CsRbZrCl6 (F-43m)
functional: SevenNet-0 (machine-learned potential)
average volume per atom: 33.2 Å^3/atom

CuLiO (I4/mmm)
functional: PBE
average volume per atom: 11.7 Å^3/atom
experiment: volume = 11.50 Å³/atom (diffraction)

SnWCoBaO$_6$ (F$\bar{4}$3m)
functional: SevenNet-l3i5 (machine-learned potential)
average volume per atom: 13.5 Å^3/atom

PtTiSe$_4$ (P$\bar{3}$m1), +1% equibiaxial strain in (0001)
functional: rev-vdW-DF2
average volume per atom: 21.7 Å^3/atom